Calculated properties

[LDA] As1 B6 Sb5 (space group P3m1, no. 156): cell volume per atom = 17 Å^3/atom
[AM05] B1 indium nitride: cell volume per atom = 13 Å^3/atom; vs experiment: InN (P63mc): volume = 15.39 Å³/atom (diffraction)
[PET-MAD-S 1.6 (machine-learned potential)] alpha-aluminium sulfide: cell volume per atom = 21 Å^3/atom
[revPBE] Ge2 S1 Se3 (space group C2, no. 5), (100) biaxial strain, ε = -1%: cell volume per atom = 30 Å^3/atom
[PBE+D3(BJ)] Al1 B2 N3 (space group Amm2, no. 38): cell volume per atom = 11 Å^3/atom
[GFN1-xTB (tight binding)] wurtzite aluminum arsenide, (0001) biaxial strain, ε = +1.5%: cell volume per atom = 22 Å^3/atom; vs experiment: unstrained AlAs (F-43m): volume = 22.67 Å³/atom (diffraction)
[LDA] C14 TiMn2, (0001) biaxial strain, ε = +1%: cell volume per atom = 12 Å^3/atom; vs experiment: unstrained TiMn2 (P63/mmc): volume = 13.38 Å³/atom (diffraction)
[PBEsol] CSi7 (space group Cm), +0.75% biaxial strain in the (001) plane: cell volume per atom = 17 Å^3/atom
[PBE] HfTaC2 (space group P4/mmm): cell volume per atom = 12 Å^3/atom
[PBE] C5 Si3 Ti2 (space group P3m1, no. 156): cell volume per atom = 12 Å^3/atom
[LDA] Cl2 I1 Li1 (space group R-3m, no. 166): cell volume per atom = 29 Å^3/atom
[SevenNet-l3i5+D3(BJ) (machine-learned potential)] O9 Pb3 Ti2 Zr1 (space group Pm, no. 6), (010) biaxial strain, ε = +1.6%: cell volume per atom = 14 Å^3/atom